With PET-OMat-S+D3(BJ) (machine-learned potential), we obtain for ordered AlSe0.5S0.5 (R3m) (remark: without LO-TO splitting) a highest phonon wavenumber at q = 0 (without LO–TO splitting) of 473 cm-1.
Calculations on Mo (Fm-3m) with GGA-PBE yield an electronic density of states near the Fermi level (within about 0.2 eV) of 1.272 states/eV per atom and a mean Fermi speed of 5.349 10⁵ m/s.
With GGA-PBE, we obtain for ordered Cd0.75Zn0.25S (P-43m) (remark: without LO-TO splitting) a highest phonon wavenumber at q = 0 (without LO–TO splitting) of 282 cm-1.
With r²SCAN+rVV10, we obtain for ordered Ba0.5Sr0.5MoO3 (Fm-3m) an electronic density of states near the Fermi level (within about 0.2 eV) of 0.346 states/eV per atom.
With PBE+D3(BJ), we obtain for ordered InSe0.75S0.25 (P3m1) (+2% biaxial strain in the (0001) plane) a strain energy per atom of 4.590 meV atom⁻¹ and an average in-plane stress (tensile positive) of 1.413 GPa.
With GGA-PBEsol, we obtain for cobalt telluride (CoTe) (P63/mmc) (on the lattice of CrTe) an electronic density of states near the Fermi level (within about 0.2 eV) of 1.183 states/eV per atom, a mean Fermi speed of 2.565 10⁵ m/s, an electron spin polarization in an energy window around EF of -37.98 % and a largest single-site spin moment (m_max) of 0.828 μ_B.
Calculations on ordered Ta0.25Nb0.75VO5 (Pm) with r²SCAN yield a total magnetic moment per atom of 0.00 μB per atom.
With mBJ, we obtain for NaBiZr2O6 (P4mm) (remark: doubtful) a hole effective mass (harmonic mean over directions) of 2.198 m_0.
Calculations on Pb3HfTi2O9 (P4mm) with SevenNet-l3i5 (machine-learned potential) (remark: without LO-TO splitting) yield a highest phonon wavenumber at q = 0 (without LO–TO splitting) of 871 cm-1.
Calculations on zinc-blende GaSb (F-43m) with LDA yield a Hill-averaged shear modulus GH of 34.59 GPa, a VRH Young's modulus of 86.05 GPa, an elastic tensor component C11 of 88.81 GPa, an elastic tensor component C12 of 39.64 GPa, an elastic tensor component C44 of 43.47 GPa and a νH of 0.244. Experiment gives GaSb (F-43m) a shear modulus of 34.2 GPa (isotropic average of measured elastic constants), a Young's modulus of 88 GPa (zincblende, isotropic polycrystal average), a C11 of 88.4 GPa (at 298 K, from ultrasonic wave velocities), a C12 of 40.33 GPa (single crystal, 293 K, ultrasonic), a C44 of 43.22 GPa (cubic) and a Poisson's ratio of 0.31 (zincblende).
Calculations on WReS3Se (P3m1) with PBE+D3(BJ) yield an E_f of -0.57 eV per atom.
With r²SCAN, we obtain for Li2SrSnS4 (I-42m) (at 3 GPa) an electron band mass of 0.75 m_0.
With MACE-MPA-0 (machine-learned potential), we obtain for CaHfAg7Hg3 intermetallic (Pm) a minimum optical phonon frequency ω_min at the Γ point (imaginary modes negative) of 30.44 cm-1.
With GGA-PBE, we obtain for cobalt palladium silicide (CoPdSi2) (P21) (-0.8% biaxial strain in the (001) plane) an electronic density of states near the Fermi level (within about 0.2 eV) of 0.436 states/eV per atom, a strain energy per atom of 0.987 meV atom⁻¹ and an average in-plane stress (tensile positive) of -1.522 GPa.
Calculations on Ge3HfN8Si2 (Pm) with r²SCAN yield an E_f of -0.71 eV per atom.
With PBE+D3(BJ), we obtain for MgZnO2 (R3m) an E_f of -2.10 eV per atom.
With r²SCAN, we obtain for LuNbO8Si2 (I-4m2) a calculated lowest direct band-gap energy E_dir of 3.406 eV.
Calculations on yttrium scandium aluminum nitride (YSc2Al3N6) (Cm) with PW91 (remark: doubtful: it includes the strain energy of another functional's geometry) yield an E_f of -1.36 eV per atom.
With PET-OMat-S (machine-learned potential), we obtain for CCrP (R-3m) (remark: doubtful: it includes the strain energy of another functional's geometry) an E_f of 0.44 eV per atom.
Calculations on ordered MoS0.5Se1.5 (P3m1) (+3% biaxial strain in the (0001) plane) with GW (G₀W₀@PBE) (remark: doubtful: the result may have an error that comes from the set-up or the analysis) yield a calculated Eg of 1.03 eV.
Calculations on Ni6AuCu2Sn3 intermetallic (Immm) (+2% biaxial strain in the (100) plane) with MACE-MPA-0 (machine-learned potential) yield a strain energy per atom of 6.894 meV atom⁻¹ and an average in-plane stress (tensile positive) of 3.795 GPa.
With Tersoff (force field), we obtain for ordered Si0.5Ge0.5 (Imm2) (+0.8% uniaxial strain along [100]) an average volume per atom of 21.4 Å³ per atom.
With RPBE, we obtain for ordered In0.5Al0.5N (Cm) an electron band mass of 0.15 m_0.
Calculations on a two-dimensional structure of GeSb2Se2Te2 (+2% uniaxial strain in its plane, at right angles to a shortest lattice vector) with HSE06@PBE yield a calculated Eg of 0.74 eV.
With r²SCAN, we obtain for zinc vanadium oxide (ZnV2O6) (C2) (+1.5% biaxial strain in the (001) plane) (remark: doubtful: it includes the strain energy of another functional's geometry) a strain energy per atom of 2.132 meV atom⁻¹.
With HSE06@PBE, we obtain for cadmium zinc selenide (CdZn2Se3) (P63mc) a calculated lowest direct band-gap energy E_dir of 1.705 eV.
With GGA-PBEsol, we obtain for Ti2CrCN2 (P-3m1) (-2.25% biaxial strain in the (11-20) plane, other dimensions held) a mean nearest-neighbor separation of 2.037 Å, a shortest bond length from N to its first coordination sphere of 2.006 Å and a largest N–ligand distance in the first coordination shell of 2.089 Å.
With r²SCAN, we obtain for titanium molybdenum telluride (TiMoTe4) (P-6m2) an electronic density of states near the Fermi level (within about 0.2 eV) of 0.230 states/eV per atom.
Calculations on AsNSc2 (Cm) with revTPSS (remark: doubtful: it includes the strain energy of another functional's geometry) yield an E_f of -1.34 eV per atom.
Calculations on HfTi2VO8 (Cmmm) with LDA yield a largest single-site spin moment (m_max) of 0.801 μ_B.
With GGA-PBE, we obtain for Mo2S3Te (P3m1) a calculated lowest direct band-gap energy E_dir of 0.961 eV.
Calculations on strontium aluminum zirconium oxide (SrAl2ZrO6) (I-42m) (at 10 GPa) with mBJ yield a hole effective mass (harmonic mean over directions) of 1.123 m_0.